| crystal | symmetry | system | method | remark | result | experimental value |
|---|---|---|---|---|---|---|
| InBr | Cmcm | S substituting for Br, 1 in 12 | PET-OMat-S (machine-learned potential) | doubtful: it includes the strain energy of another functional's geometry | substitution energy 1.3 eV | - |
| SbBiSeTe2 | #160 | atomically thin sheet, 2 ML | PET-OMat-S+D3(BJ) (machine-learned potential) | - | energy of cleavage 0.4 J/m^2 | - |
| TaNb3AsP3(010) slab | #8 | 5.0 Å thin film | PBE | - | average nearest-neighbor distance 2.471 Å; slab thickness between the outermost nuclei 3.734 Å; smallest interatomic separation 2.387 Å | - |
| Y3In2Al2GaN8 | #8 | - | PBEsol | doubtful: the cell and its end members may not have kept one structure | enthalpy of mixing ΔH_mix from the Cm end members Y3In2Al3N8 and Y3In2Ga3N8 3.423 meV per atom | - |
| Cd2Ag2AsPO8 | #38 | - | MACE-MPA-0 (machine-learned potential) | - | E_f -1.4 eV per atom | - |
| orthorhombic tridymite (silicon(IV) oxide) | #20 | - | PBEsol | - | a-axis lattice constant 5.000 Å; b 8.875 Å; lattice parameter c 8.314 Å | a = 5.034, b = 8.755, c = 8.212 Å (diffraction, on the paper's own axes) |
| tetragonal LaOBiS2 | - | atomically thin sheet, 1 monolayer | HSE06@PBE | - | electron affinity 4.1 eV | - |
| InAlPSb(11-20) slab | #160 | 8.5 Å thin film | PET-OMat-S (machine-learned potential) | - | surface energy σ 0.3 J/m^2 | - |
| bcc elemental iron(001) slab | #229 | 4.2 Å thin film | PBE | - | magnetization M 2.8 μB per atom | - |
| L12 Pt3Cd | - | - | r2SCAN | - | E_f -0.2 eV per atom | - |
| Mg2CdZnS4 | #6 | - | PBEsol | - | average distance from S to its 4 nearest neighbors 2.438 Å | - |
| SnSiO4(110) slab | #20 | 10.5 Å thin film | revPBE+D3(BJ) | - | computed energy gap 2.4 eV | - |